Calculated properties

* Mg2Cd3Se3Te2 [R3m]: SevenNet-0 (machine-learned potential) volume 31.2 Å³/atom
* Sr2Ta2O7 [C2/m]: PET-OMAD-S (machine-learned potential) volume 17.6 Å³/atom; vs measured: Sr2Ta2O7 (Cmc21): volume 13.84 Å³/atom (diffraction)
* Mg2Cd3STe4 [Imm2]: DFT-PBEsol volume 31.7 Å³/atom
* ordered W0.5Mo0.5Si2 [P4/mmm]: DFT-HSE06 volume 13.3 Å³/atom